DFT results

According to r²SCAN+rVV10, C3H7NO2S [P21/c, No. 14] has a mean atomic volume of 9.6 Å3/atom. In the lab, C3H7NO2S (P21/c) shows a volume of 9.97 Å³/atom (298 K, diffraction).
According to r²SCAN+rVV10, BaPdAs [I41md] has a mean atomic volume of 25.4 Å3/atom.
At the r²SCAN level, ZnAg2Zr3 [P4/mmm, No. 123] shows a mean atomic volume of 19.6 Å3/atom.
At the r²SCAN level, AcOHS [P3m1, No. 156] shows a mean atomic volume of 17.6 Å3/atom.
At the r²SCAN level, AgPt8Rh2 [C2/m, No. 12] shows a mean atomic volume of 15.2 Å3/atom.
At the r²SCAN+rVV10 level, C14H10O5 [P-1, No. 2] shows a mean atomic volume of 8.8 Å3/atom.
According to r²SCAN+rVV10, TiCu3Te4 [P-43m, No. 215] has a mean atomic volume of 25.1 Å3/atom.
According to r²SCAN+rVV10, VBaFrSe4 [P21/m, No. 11] has a mean atomic volume of 33.3 Å3/atom.